Within r2SCAN+rVV10, gallium bismuth arsenide (Ga4Bi3As) (space group P-43m) is found to have a volume per atom of 29.1 Å3/atom.
LaAsTe (space group Pnma) was studied in r2SCANh, where its enthalpy of formation equals -1.56 eV atom⁻¹.
sodium iron boride (NaFe4B4) (space group P42/n) was studied in r²SCAN, where its B_0 equals 140 GPa.
Within r²SCAN, a (2 1 0) slab of ReCo2 intermetallic (space group Fd-3m) is found to have a vacuum work function of 4.50 eV.
Within r2SCAN+DMFT on the frontier bands at 600 K, paramagnetic, K3V3O8 (space group P-3m1) is found to have a PM-phase gap of the frontier-band model within DMFT of 1.62 eV and a long-lived local moment from DMFT on the frontier bands of 2 Bohr magnetons.
Na2TeO4 (space group Pbcn) was studied in HSE06, where its theoretical band gap equals 3.89 eV.
Within r²SCAN, rocksalt PbS is found to have a volume per atom of 26.7 Å3/atom. When it is measured, the volume is 25.91 Å³/atom (150 K, diffraction).
A (10-10) slab of iron aluminum boride (Fe6Al2B) (space group P-62m) was studied in r²SCAN, where its vacuum work function equals 4.58 eV.
Ni4Al intermetallic (space group I4/m) was studied in r²SCAN, where its shear elastic modulus equals 86 GPa and its Young's modulus equals 226 GPa.
Within r2SCAN+rVV10, gadolinium hafnium fluoride (GdHfF7) (space group P21) is found to have a crystallographic density D_x of 5.62 g cm⁻³, an energy relative to competing phases of 47 meV atom⁻¹ and a cohesive energy of 6.14 eV atom⁻¹.
Within r²SCAN, SrPd2Ge2 (space group I4/mmm) is found to have a B_0 of 84 GPa.
Zr2Ir (space group I4/mcm) was studied in r²SCAN, where its B_0 equals 140 GPa.